| crystal | space group | case | theory | remark | result | observed |
|---|---|---|---|---|---|---|
| Zn2CdHgS3Se | Amm2 | ε_biax = +1.5% in the (100) plane | Stillinger-Weber (force field) | - | average volume per atom 23.5 Å3/atom | - |
| dibarium germanate (Ba2GeO4) | I4/mmm | +2% uniaxial deformation along [001] | HSE06 | - | lowest zone-centre optic mode frequency (negative when imaginary) 100.3 cm-1 | - |
| Ga3AlAs2Sb2 | P3m1 | - | HSE06 | - | theoretical band gap Eg 0.22 eV | - |
| beta-V2N | P-31m | - | rSCAN | doubtful: it includes the strain energy of another functional's geometry | formation energy -1.13 eV per atom | formation enthalpy -264.5 kJ/mol (298 K) |
| Ag2CdSnBr6 | R3 | keeping the Na2CdSnBr6 lattice | evGW0@r2SCAN | - | theoretical band gap Eg 3.62 eV | - |
| SrNiSi2 | C2/m | - | MACE-MPA-0 (machine-learned potential) | - | average volume per atom 19.1 Å3/atom | - |
| Nb10MnRe | I4/mmm | - | WC | - | N(E) within ~0.4 eV of EF 0.980 states/eV per atom | - |
| GaAl2P3 | Imm2 | ε_biax = +3% in the (001) plane, all other strains zero | PBEsol | - | average distance from each atom to its closest neighbor 2.411 Å; distance from aluminum to the closest atom in its first coordination shell 2.411 Å; maximum distance from Al to its first-shell neighbors 2.415 Å | - |
| Ba2CoGa | R3m | +1% uniaxial strain along [11-20], other dimensions held | PBEsol | - | N(E) within ~0.2 eV of EF 1.170 states/eV per atom; strain energy 0.374 meV per atom; σ_uniaxial (tensile > 0) 0.330 GPa | - |
| Lu4CS3 | I4/mmm | - | LDA | - | N(E) within ~0.2 eV of EF 0.286 states/eV per atom | - |
| LiBaBi | P63/mmc | - | PET-MAD-S 1.6 (machine-learned potential) | without LO-TO splitting | maximum zone-center phonon frequency (no LO-TO splitting) 308 cm-1 | - |
| LuTi2TaO8 | I-4m2 | - | PBEsol | doubtful | harmonic average of the effective mass of holes over crystal directions 1.801 m_0 | - |
| Mn2CoIn | F-43m | -1.5% biaxial strain in the (111) plane, other dimensions held | r2SCAN+rVV10 | not the ground state | net magnetization 2.02 μB per atom | unstrained Mn2CoIn (F-43m): saturation moment per atom 0.475 μB (polycrystal, 5 K, SQUID) |
| HfCu3Se2S2 | Cmm2 | - | r2SCAN-L | - | theoretical band gap Eg 0.00 eV | - |
| MgZrSiO5 | Cc | - | PBEsol | - | electron band mass 0.76 m_0 | - |
| Al5N4As | Imm2 | - | LDA | - | N(E) within ~0.2 eV of EF 0.092 states/eV per atom | - |
| SrO2 | C2/c | -0.75% biaxial strain in the (001) plane | r2SCAN | - | maximum distance from O to its first-shell neighbors 1.502 Å; strain perpendicular to the (001) plane 0.608 % | - |
| Mo2Al | P-3m1 | - | LDA | - | N(E) within ~0.2 eV of EF 0.497 states/eV per atom; average vF 5.912 10⁵ m/s; direction-averaged Drude plasma frequency 5.815 eV; in-plane Drude plasma frequency 6.129 eV; intraband plasma frequency ωp (E ∥ c) 5.131 eV; orientationally averaged ρλ figure of merit 9.698 10⁻¹⁶ Ω m² | - |
| CsRbK2CdAs2 | R3m | - | HSE06 | - | theoretical minimum direct band gap 1.248 eV; harmonic average of the effective mass of holes over crystal directions 1.428 m_0 | - |
| Kr | P63/mmc | - | rVV10 | - | lowest zone-centre optic mode frequency (negative when imaginary) 27.80 cm-1 | - |
| TiNb2 | Cmmm | - | PBEsol | - | lowest zone-centre optic mode frequency (negative when imaginary) 94.44 cm-1 | - |
| L12 Ni3In | - | - | PBEsol | - | net magnetization 0.17 μB per atom | - |
| AgLa2C3O9F | P-6m2 | - | HSE06 | - | theoretical band gap Eg 4.87 eV | - |
| Nb2V4N3 | C2 | - | PBEsol+DMFT | - | maximum dynamically screened moment of a d shell in the paramagnetic state 0.197 Bohr magnetons; largest unscreened (instantaneous) d-shell local moment 1.828 Bohr magnetons; effective mass enhancement 1.291 | - |
| sodium metagallate (NaGaO2) | I-42d | ε_biax = -2% in the (100) plane | PET-OMat-S (machine-learned potential) | - | average volume per atom 13.2 Å3/atom | unstrained NaGaO2 (Pna21): volume 13.12 Å³/atom (diffraction) |
| NbVMoO8 | Cm | - | PBEsol+U | doubtful: it includes the strain energy of another functional's geometry | enthalpy of mixing ΔH_mix from the Cm end members V2MoO8 and Nb2MoO8 7.998 meV per atom | - |
| BaFCl | P-6m2 | - | HSE06+BSE | - | electron–hole binding energy of the lowest direct excitonic state 0.777 eV; spectral position of the lowest-energy bright exciton 5.487 eV; n(589 nm) with excitonic effects 1.827 | BaFCl (tetragonal, P4/nmm): refractive index 1.64 (single value) |
| monoclinic barium carbonate | - | at 12 GPa | r2SCAN | without LO-TO splitting | maximum zone-center phonon frequency (no LO-TO splitting) 1494 cm-1 | BaCO3 (Pnma) at ambient pressure: highest zone-centre phonon 1520 cm⁻¹ (unpolarised Raman) |
| Na2Pd3O4 | Immm | +2% uniaxial deformation along [001] | optPBE-vdW | - | strain energy 1.383 meV per atom; σ_uniaxial (tensile > 0) 1.949 GPa | - |
| CoNiTe2O2 | P4mm | - | OFR2 | - | average volume per atom 17.4 Å3/atom | - |
| SrScAgSe3 | Cmcm | - | PBEsol | - | harmonic average of the effective mass of holes over crystal directions 0.346 m_0; G_Hill 25.19 GPa; Hill Young's modulus EH 65.46 GPa; Voigt-Reuss-Hill Poisson ratio ν_VRH 0.299; aggregate compressional wave velocity VP 3.920 km s⁻¹ | - |
| Ti2TaCu3 | P2/m | - | PBEsol | - | average volume per atom 14.0 Å3/atom | - |